Within DFT (PBEsol), ZnSc2O4 in Fd-3m (+1% biaxial strain in the (001) plane) is found to have a calculated minimum direct energy gap of 2.972 eV.

Within DFT (PBE), tetragonal Li$_5$AgO$_2$S in P4/mmm, No. 123 (uniaxial [100] strain of +0.75%) is found to have a calculated minimum direct energy gap of 2.608 eV.

rutile hafnia was studied in hybrid DFT (HSE06), where its calculated minimum direct energy gap equals 5.552 eV. Measurements on HfO2 (monoclinic, P21/c) find a smallest direct gap of 5.61 eV (powder, 300 K, diffuse reflectance).

Within rSCAN, Zr3N4 in Fd-3m is found to have a calculated minimum direct energy gap of 1.133 eV. In experiments on Zr3N4 (cubic Th3P4 type, I-43d), the band gap is 1.6 eV (direct; spectroscopy combined with theory, soft X-ray spectroscopy).